Calculated properties

- rhombohedral PbZnS₂ (No. 166), at p = 1.5 GPa: DFT (LDA) V/N 19.3 Å³/atom
- LuAg5 (C2/m): DFT-PBEsol V/N 18.0 Å³/atom
- rhombohedral Pt₂Au₃ (No. 166), at p = 8 GPa: DFT-PBEsol V/N 15.6 Å³/atom
- tetragonal SrAu₄Sb₄ (No. 87): HSEsol V/N 26.9 Å³/atom
- tetragonal Os₄IrCoSi₂ (No. 115): DFT-r2SCAN V/N 13.1 Å³/atom
- hexagonal ZrIrAl (No. 189): DFT-HSE06 V/N 17.2 Å³/atom
- monoclinic Cu₃Ag₃Sn₂Bi₂ (No. 6): DFT-HSE06 V/N 20.3 Å³/atom
- rhombohedral CdHg₃S₄ (No. 160), uniaxial strain ∥ [11-20]: +1.2%: DFT-PBEsol V/N 25.4 Å³/atom
- tetragonal AgZn₂GaO₄ (No. 121), at p = 16 GPa: DFT-PBEsol V/N 10.9 Å³/atom
- RbKAgP (P21/m): DFT-r2SCAN V/N 29.7 Å³/atom
- monoclinic cesium diuranate (Cs₂U₂O₇) (No. 12), biaxially strained by +0.75% in the (001) plane: PET-OMat-S (machine-learned potential) V/N 20.8 Å³/atom
- triclinic NbVB₂ (No. 2): DFT-r2SCAN V/N 10.3 Å³/atom
- tetragonal ZrCoGa₅ (No. 123): PET-OMat-S (machine-learned potential) V/N 16.4 Å³/atom
- trigonal Ba₃Nb₂TiO₉ (No. 164): GAM V/N 13.9 Å³/atom
- monoclinic C₅H₅ClIP (No. 11): rVV10 V/N 15.8 Å³/atom
- AuCu3-type YSn3 (Pm-3m): DFT-PBEsol V/N 25.1 Å³/atom
- trigonal In₂Ga₂NAs₃ (No. 156): DFT-PBEsol V/N 22.4 Å³/atom
- rhombohedral Ba₄ZrTaRu₂O₁₂ (No. 166): DFT-r2SCAN V/N 14.3 Å³/atom
- tetragonal triuranium silicide: PET-OMat-S (machine-learned potential) V/N 19.1 Å³/atom [experiment: volume 19.77 Å³/atom (diffraction)]
- monoclinic Ni₃In₂Te₂ (No. 12), biaxially strained by +0.5% in the (100) plane: vdW-DF-C09 V/N 19.4 Å³/atom
- rhombohedral In₅Ga₂N₇ (No. 160): GFN1-xTB (tight binding) V/N 15.9 Å³/atom
- hexagonal UPt₂Al₃ (No. 191): rMS-RPBEl (remark: not the ground state) V/N 17.3 Å³/atom
- tetragonal KRb₃Li₄Te₄ (No. 107), biaxially strained by -1% in the (001) plane: DFT-HSE06 V/N 31.5 Å³/atom
- rhombohedral zinc metagermanate (ZnGeO₃) (No. 167): DFT-HSE06 V/N 9.4 Å³/atom
- monoclinic beryllium diphosphide (BeP₂) (No. 14), biaxially strained by +1% in the (010) plane: CHGNet 0.3.0 (machine-learned potential) V/N 16.2 Å³/atom
- monoclinic potassium cyanide (KCN) (No. 9), at p = 0.5 GPa: SOGGA V/N 21.7 Å³/atom
- triclinic C₃₄H₂₀F₄O₂ (No. 2), at p = 6 GPa: PET-MAD-S 1.6+D3(BJ) (machine-learned potential) V/N 7.9 Å³/atom [experiment: C34H20F4O2 (P-1) at ambient pressure: volume 10.09 Å³/atom (93 K, diffraction)]
- tetragonal Y₅Cu₄Al (No. 123): DFT-HSE06 V/N 21.8 Å³/atom
- LaAgO (P4/nmm): MACE-MPA-0 (machine-learned potential) V/N 21.3 Å³/atom
- orthorhombic Sc₆Zn₅Si (No. 65): DFT (LDA) V/N 17.0 Å³/atom
- tetragonal ZrScTi₂V₂Ru₂ (No. 115): HSEsol V/N 16.0 Å³/atom
- tetragonal LuVNO (No. 123), biaxially strained by +1.5% in the (001) plane: PET-OMat-S (machine-learned potential) V/N 12.5 Å³/atom